Task: estimate the r²SCAN+DMFT at 600 K result for Ni₉Na₅O₁₆ [P2/m, #10].
Answer: magnetic ions' share of the states at the poorer edge of that gap 6 %

Task: estimate the DFT (r2SCAN) result for magnesium hexafluorotitanate (MgTiF₆) [R3̄, #148].
Answer: net magnetic moment 0.00 μB/atom

Task: estimate the r²SCAN+rVV10 result for fluorite-type PtSn2 [Fm-3m].
Answer: formation energy -0.45 eV/atom

Q: What does r²SCAN+rVV10 give for CeCsS₂ [R3̄m, #166]?
A: The calculated band gap is 0.65 eV.

Q: What does DFT (r2SCAN) give for Er2Tc3Os [P63/mmc]?
A: The shear modulus is 35 GPa and the Young's modulus is 100 GPa.

Task: estimate the PBEsol+DMFT at 600 K, paramagnetic result for Ti₄ON₃ [Pm3̄m, #221].
Answer: mass enhancement by DMFT 1.26, electronic heat capacity coefficient γ by DMFT, per formula unit 11.2 mJ/(mol K²), instantaneous local moment by DMFT 1.456 μB, lasting local moment by DMFT 0.15 μB and paramagnet's gap by DMFT 0.0 eV

Task: estimate the DFT (r2SCAN) result for the (1 0 1) face of InPd₂Sr [Pnma, #62].
Answer: surface energy 0.71 J/m2

Q: What does DFT (r2SCAN) give for the (0 0 1) face of magnesium manganite (MgMn₂O₄) [I4₁/amd, #141]?
A: The surface energy is 0.92 J/m2.

Task: estimate the r²SCAN+rVV10 result for Y2O2Te [I4/mmm].
Answer: volume 18.9 Å³/atom

Q: What does derived from the RPA on the volume (on r²SCAN's orbitals) give for Li2MgGeO4 [Pmn21]?
A: The density by the RPA is 3.386 g/cm³.

Q: What does hybrid DFT (HSE06) give for proustite (silver thioarsenite)?
A: The volume is 22.7 Å³/atom.
Experimentally, it has a volume of 20.83 Å³/atom (35 K, diffraction).

Task: estimate the r²SCAN+rVV10 result for WBi₆O₁₂ [R3̄, #148].
Answer: net magnetic moment 0.00 μB/atom

Q: What does r²SCAN+rVV10 give for the (2 1 3) face of chalcopyrite ZnGeSb₂ (remark: may be polar)?
A: The surface energy is 0.77 J/m2.

Q: What does r²SCAN+rVV10 give for ZnLiCsTe₂ [I4̄m2, #119]?
A: The shear modulus is 16 GPa and the Young's modulus is 40 GPa.

Q: What does DFT (r2SCAN) give for the (10-10) surface of RuIr [P-6m2]?
A: The surface energy is 3.02 J/m2.

Q: What does DFT (r2SCAN) give for YCs₃F₆ [I4/mmm, #139]?
A: The volume is 25.3 Å³/atom.
When it is measured, the volume is 23.21 Å³/atom (diffraction).